Computed values

Formula & Space group & System & Functional & Remark & Calculated band gap [eV] & experiment \\
\hline
Rb3RhH6 & Fm-3m & -1.6% uniaxial strain along [110] & HSE06 hybrid DFT & - & 4.60 & - \\
TiNbAl & P63/mmc & +2.4% shear strain between [11-20] and [1-100] & HSE06 hybrid DFT & - & 0.00 & - \\
half-Heusler LiInGe & - & - & DFT-LDA & - & 0.00 & - \\
Ge3S2Se2Te2 & P3m1 & on the lattice of Sn3S2Se2Te2 & r2SCAN meta-GGA & - & 0.00 & - \\
K2Li4LaAcAs4 & C2/m & +1% biaxial strain in the (001) plane & HSE06 hybrid DFT & - & 1.48 & - \\
orthorhombic Au1 Sb1 Sn1 & No. 31 & - & MS-PBEl & - & 0.00 & - \\
hcp Zn & P63/mmc & started as Cmcm & optB88-vdW & - & 0.00 & band gap = 0 eV (a metal, no gap) \\
delafossite AgAlO2 & R-3m & +1.5% biaxial strain in the (10-10) plane & SCAN & - & 1.63 & unstrained AgAlO2 (3-layer polytype, R-3m): band gap = 3.2 eV (powder, diffuse reflectance) \\
La4Zr & R-3m & at 2 GPa & HISS & - & 0.00 & - \\
rhombohedral Fe1 Hf2 Mn3 & No. 166 & - & HSE06 hybrid DFT & - & 0.00 & - \\
hexagonal K2 S1 Se1 & No. 186 & (0001) biaxial strain, ε = +4.5% & HSE06 hybrid DFT & - & 2.26 & - \\
MgTe & F-43m & - & evGW@r2SCAN & - & 4.42 & band gap = 3.5 eV (quoted in the Experimental column of Table 1) \\
monoclinic Cs1 F4 O2 Os1 Rb1 & No. 8 & +3% equibiaxial strain in (001), other strain components zero & HSE06 hybrid DFT & - & 3.22 & - \\
MgCdZnO3 & P3m1 & +1.5% uniaxial strain along [1-100] & mBJ & - & 2.21 & - \\
orthorhombic As4 Mg1 Na2 Rb2 Zn3 & No. 42 & - & PBE0-1/3 & - & 1.94 & - \\
orthorhombic As1 Ga3 P2 & No. 44 & - & HSE06 hybrid DFT & doubtful: the k-points may have missed a band edge, or a crossing of bands & 2.19 & - \\
triclinic Ta1 Ti5 & No. 2 & - & WC & - & 0.00 & - \\
Sn3GeS2Se6 & P3m1 & +1.6% biaxial strain in the (0001) plane, other dimensions held & TM & - & 0.28 & - \\
trigonal Al8 Sr3 Y1 & No. 156 & - & r2SCAN+SOC & - & 0.00 & - \\
AgCuPS4 & I-4 & -1.5% biaxial strain in the (001) plane & HSE06 hybrid DFT & - & 0.00 & - \\
tetragonal Ge1 Li2 Ra1 Se4 & No. 121 & (001) biaxial strain, ε = +0.8% & LMBJ & - & 2.35 & - \\
Ar & Pm-3n & at 3 GPa & vdW-DF2 & - & 8.35 & Ar (Fm-3m) at ambient pressure: band gap = 14.2 eV (exciton series limit in absorption and reflection) \\
orthorhombic Ge1 S1 Se1 Sn1 & No. 59 & pressure: 0.5 GPa & DFT (PBEsol) & - & 0.00 & - \\
rhombohedral Ag2 O6 Si1 Te1 & No. 146 & - & DFT (PBEsol) & - & 0.51 & - \\
trigonal As2 Ba1 Pt2 Sr1 & No. 164 & - & optB88-vdW & - & 0.00 & - \\
AuCd2InSe4 & Cm & - & HSE06 hybrid DFT & - & 0.36 & - \\
tetradymite (Bi2Te2S) & R-3m & - & DFT-LDA & - & 0.25 & band gap = 0.22 eV (polycrystal, from the Seebeck coefficient against temperature) \\
trigonal Cd1 Mg1 S1 Se1 & No. 156 & pressure: 3 GPa & M06-SX & - & 2.44 & - \\
rhombohedral Al1 B3 Ga1 N5 & No. 160 & pressure: 5 GPa & DD-r2SCANH+SOC & - & 4.37 & - \\
cubic Ba1 Ca1 Mo1 O6 Sr1 & No. 216 & - & DD-r2SCANH & - & 4.19 & - \\
trigonal Ca1 Co2 O6 & No. 162 & +0.75% uniaxial deformation along [11$\bar{2}$0] & HSE12s & doubtful: the run may have ended in a false, metastable or unconverged electronic or spin state & 0.47 & - \\
GaAlNP & Pmc21 & at 6 GPa & HSEsol & - & 1.07 & - \\